Computed values

Task: estimate the r²SCAN+rVV10 result for Cu15Te8 (P3m1).
Answer: shear modulus 27 GPa and modulus of elasticity 71 GPa

Q: What does r²SCAN give for CoHfGe (Pnma, no. 62)?
A: The E_form is -0.63 eV per atom.

Q: What does r²SCAN give for SnAu4Ag (C2/m, no. 12)?
A: The magnetization M is 0.00 μB/atom.

Q: What does r²SCAN give for a cadmium interstitial defect (Cd_i) in Ga5CuO8 (F-43m, no. 216)?
A: The net spin moment change of the simulation cell after inserting one cadmium atom is 0.00 μ_B.

Q: What does the RPA on formation and cohesion (on r²SCAN's orbitals) give for SmPd2Al3 (P6/mmm)?
A: The ΔE_f^RPA is -0.88 eV per atom.

Task: estimate the r²SCAN+rVV10 result for Zn3Mg8GeTe12 (P1, no. 1).
Answer: shear modulus 10 GPa and modulus of elasticity 29 GPa

Experimentally, MnBaO4 (Pnma) has a volume of 15.10 Å³/atom (diffraction).
Q: What does HSE06 give for barite-type MnBaO4?
A: The atomic volume is 15.4 A^3/atom.

Q: What does r²SCAN give for Ti11CaB24 (R-3m, no. 166)?
A: The incompressibility is 246 GPa.